* monoclinic TiWO4 (#12), -1.5% biaxial strain in the (001) plane: MACE-MPA-0 (machine-learned potential) volume 12 Å^3/atom
* monoclinic hafnium(IV) chloride (#13), -1% uniaxial strain along [100]: LDA volume 23 Å^3/atom; vs measured: unstrained HfCl4 (P2/c): volume = 27.35 Å³/atom (diffraction)
* Mn4Pd2AlBi (Cm): PET-OMat-S (machine-learned potential) (remark: not the ground state; without LO-TO splitting) top zone-centre optical mode 260 cm-1
* trigonal AlGa2N3 (#156): HSE06@PBE calculated band gap 3.8 eV; vs measured: AlGa2N3 (alloy, P63mc): band gap = 4.09 eV (film, photoluminescence peak)
* tetragonal ZnCd2Te3 (#119): Stillinger-Weber (force field) volume 32 Å^3/atom
* rhombohedral Sn2ZnCuO6 (#146): vdW-DF-cx calculated band gap 0.0 eV
* InGaSeTe (P-3m1), +2% biaxial strain in the (0001) plane: PBE+D3(BJ) strain energy Es 5.051 meV per atom, mean biaxial stress (tension positive) 1.373 GPa
* cubic lead zirconium oxide (#221): PBEsol average electron effective mass 0.27 m_e
* monoclinic AlAgSeTe (#9), -2.4% biaxial strain in the (001) plane: PET-OMAD-S (machine-learned potential) volume 27 Å^3/atom
* VNbC2 (P-6m2): MACE-MPA-0 (machine-learned potential) Hill-averaged shear modulus GH 112.0 GPa, Young's modulus (Voigt–Reuss–Hill average) 300.5 GPa, C11 455.5 GPa, C12 209.2 GPa, C13 241.6 GPa, C33 577.0 GPa
* tetragonal AlGaSb2 (#115): MACE-MPA-0 (machine-learned potential) volume 30 Å^3/atom
* 1T-hafnium(IV) selenide: PBE+D3(BJ) calculated min. direct gap 1.378 eV; vs measured: smallest direct gap = 2.02 eV (1T, reflectivity)
* rhombohedral ZnBeS2 (#160), +1% biaxial strain in the (0001) plane: AM05 volume 17 Å^3/atom
* body-centered tetragonal zinc monoxide: PBE+D3(BJ) volume 13 Å^3/atom; vs measured: ZnO (P63mc): volume = 11.80 Å³/atom (diffraction)
* tetragonal barium iron tantalate (#123), at 3 GPa: PBEsol magnetic moment per atom 0.4 Bohr magnetons per atom
* molybdenum(IV) selenide, two-dimensional crystal, -2% biaxial strain in its plane: PBEsol lowest zone-center optical phonon frequency (negative if imaginary) 169.8 cm-1
* rock salt vanadium(IV) carbide, at 3 GPa: RPBE near-Fermi-level density of states (DOS, window half-width ≈ 0.2 eV) 0.572 states/eV per atom, mean Fermi speed 4.612 10⁵ m/s
* zinc blende germanium carbide, +3.6% uniaxial strain along [111], other dimensions held: r²SCAN calculated band gap 1.8 eV
* orthorhombic AlIn3Sc2N6 (#25), at 4 GPa: PBEsol maximum distance from Sc to its first-shell neighbors 2.266 Å, volume change -1.911 %
* cubic Fe4LaCe (#216): PET-OMat-S (machine-learned potential) volume 17 Å^3/atom
* orthorhombic InB5N3P3 (#38): LDA ΔHf 0.0 eV per atom
* tetragonal CrTaC2 (#123): PBE lowest zone-center optical phonon frequency (negative if imaginary) 164.4 cm-1
* trigonal AlGaCu2O4 (#164): WC calculated band gap 1.2 eV; vs measured: CuAl0.5Ga0.5O2 (alloy, R-3m): band gap = 2.84 eV (optical absorption)
* monoclinic calcium zirconium trioxide (#8): r²SCAN ΔHf -3.5 eV per atom; vs measured: CaZrO3 (perovskite, Pnma): formation enthalpy = -1766.9 kJ/mol (298.15 K)